Computed values

GeBiSbTe₄ in R3m by optB88-vdW -> computed bandgap energy 0.3 eV; vs experimental value: GeBiSbTe4 (trigonal, R-3m): band gap = 0.2 eV
Li₄SeS₃ in P3m1 by r2SCAN -> computed bandgap energy 1.1 eV
zinc-blende SiGe in F-43m by GW (G0W0@PBE) -> computed bandgap energy 1.0 eV; vs experimental value: Si0.5Ge0.5 (alloy, amorphous): optical gap = 1.45 eV (film, hydrogenated a-Si,Ge:H, about 50 at.% Ge, glow discharge, Tauc plot)
Ti2STe2Se, sheet by LDA -> computed bandgap energy 0.0 eV
AlN in F-43m, (110) surface, 18.6 Å film by LDA -> computed bandgap energy 2.7 eV; vs experimental value: bulk AlN (zincblende, F-43m): band gap = 5.34 eV
CaBi2, (001) film, about 9 Å thick, with La for the outermost Ca by LDA (VWN) -> computed bandgap energy 0.0 eV
Pt3Se2Te4 in Cm, (010) surface, 6.0 Å film by r2SCAN+SOC -> computed bandgap energy 0.0 eV
In3GaTe4 in P-1, (010) surface, 7.0 Å film by rev-vdW-DF2 -> computed bandgap energy 0.0 eV
βII-trilithium vanadate by r2SCAN+rVV10 -> computed bandgap energy 4.4 eV; vs experimental value: optical gap = 3.87 eV (single crystal, UV-visible transmission edge)
Bi₂Sb₂S₃Te₃ (010) in Cm, 6.2 Å slab by HSE06 (remark: doubtful: the cell's symmetry or starting geometry may have kept it from a lower structure) -> computed bandgap energy 0.6 eV
Ti₂N₂O (010) in Cmc2₁, 9.1 Å slab by PBE -> computed bandgap energy 1.9 eV
wurtzite CdS in P63mc by PBE0@PBE -> computed bandgap energy 2.7 eV; vs experimental value: band gap = 2.42 eV